Computed values

rVV10 gives NaCrSi2O6 [C2/c] a unit-cell parameter a of 9.691 Å, a lattice constant b of 8.769 Å, a unit cell dimension c of 5.319 Å and a lattice parameter β of 107.44 deg. In the lab, it shows a = 9.579, b = 8.722, c = 5.267 Å (single crystal, 297 K, single-crystal X-ray diffraction, on the paper's own axes). MS2 predicts that CaB3O3(OH)5·4H2O [P21/c] has a G<sub>iso</sub> of 15.1 GPa, an isotropic Young's modulus of 38.4 GPa, a polycrystalline Poisson's ratio ν of 0.271, an elastic constant C<sub>11</sub> of 54.7 GPa, an elastic constant C<sub>12</sub> of 16.4 GPa and an elastic constant C<sub>13</sub> of 17.3 GPa.